DFT results

formula; symmetry; case; experiment; method; result
ordered Cs₀.₅Na₀.₅TaO₃; Amm2; -; -; SevenNet-0 (machine-learned potential); softest optical mode frequency at q = 0 (negative if unstable) 58.66 1/cm
SnHgAg₂S₂Se₂; C2; -; -; DFT (r2SCAN); relative energy vs. Fmm2 ordering 0.128 meV atom⁻¹
Cu₃PTe₄; P-43m; -; -; DFT (r2SCAN); DOS near EF (about ±0.2 eV) 0.352 states/eV per atom
Cu2CoSnS4; Fmm2; -1% uniaxial strain along [010]; unstrained Cu2CoSnS4 (I-42m): volume = 19.63 Å³/atom (diffraction); MACE-MPA-0 (machine-learned potential); cell volume per atom 19 Å³/atom